Simulation summary

[DFT-HSE06] Sn7C [Pmm2], +1.5% axial strain in the [001] direction: volume = 29.5 Å³/atom
[r2SCAN+rVV10] germanium(II) oxide (GeO) [Imm2]: volume = 19.8 Å³/atom
[DFT-HSE06] TiHf2SiC4 [P3m1], at p = 2 GPa: volume = 13.6 Å³/atom
[PET-OMAD-S (machine-learned potential)] Zr3MgN [Pmmm], -3.6% axial strain in the [100] direction: volume = 18.1 Å³/atom
[r2SCAN-L] B2 GaCo [Pm-3m], +1% (111) biaxial strain: volume = 11.8 Å³/atom; vs experiment: unstrained GaCo (Pm-3m): volume 11.98 Å³/atom (diffraction)
[OFR2] TaZr2C2 [C2/c]: volume = 14.6 Å³/atom
[DFT-r2SCAN] indium(III) phosphide (InP): volume = 25.8 Å³/atom; vs experiment: volume 25.03 Å³/atom (diffraction)
[optPBE-vdW] ordered SnSe0.5Te0.5 [Pmm2]: volume = 31.8 Å³/atom
[DFT-r2SCAN] AlAgSiSe4 [I-4], +1% axial strain in the [001] direction: volume = 24.8 Å³/atom
[DFT-r2SCAN] ordered Zn0.25Cd0.75S0.25Se0.25Te0.5 [Cm]: volume = 29.3 Å³/atom
[PET-OMat-S (machine-learned potential)] AuMoZr2 [Fm-3m], +2% (001) biaxial strain: volume = 19.5 Å³/atom
[DFT-PBEsol] MnP-type PdSi [Pnma], -2.4% uniaxial strain along [001]: volume = 14.5 Å³/atom; vs experiment: unstrained PdSi (Pnma): volume 14.65 Å³/atom (diffraction)
[DFT-r2SCAN] NbSi2C3 [I-4m2]: volume = 11.7 Å³/atom
[PET-OMat-S (machine-learned potential)] 8H-carborundum, +0.5% (0001) biaxial strain: volume = 10.6 Å³/atom; vs experiment: unstrained SiC (8-layer polytype, P63mc): volume 10.34 Å³/atom (diffraction)
[WC] PbB2S4 [I422]: volume = 18.6 Å³/atom
[DFT-PBEsol] Mg3ZrRh4 [P4/mmm]: volume = 15.2 Å³/atom